Calculated properties

- HfZr$_2$VO$_8$ in Pmm2, #25: GGA-PBE volume 11 Å³/atom
- nickel(II) oxide in R-3m, #166: r²SCAN volume 9 Å³/atom [measured: NiO (Fm-3m): volume 9.08 Å³/atom (diffraction)]
- KLaBi in I4/mmm: PBE+D4 volume 40 Å³/atom
- β-titanium, under an applied pressure of 20 GPa: GFN1-xTB (tight binding) volume 16 Å³/atom [measured: Ti (Im-3m) at ambient pressure: volume 17.68 Å³/atom (298 K, diffraction)]
- Sc$_3$NiBC$_3$ in Cm, #8: SevenNet-0 (machine-learned potential) volume 12 Å³/atom
- ordered Sn$_{0.125}$Si$_{0.875}$ in Pm, #6: r²SCAN volume 22 Å³/atom
- titanium dioxide-II: LDA volume 10 Å³/atom [measured: TiO2 (P42/mnm): volume 10.39 Å³/atom (300 K, diffraction)]
- ordered CGe$_{0.5}$Si$_{2.5}$ in Cm, #8: GFN1-xTB (tight binding) volume 16 Å³/atom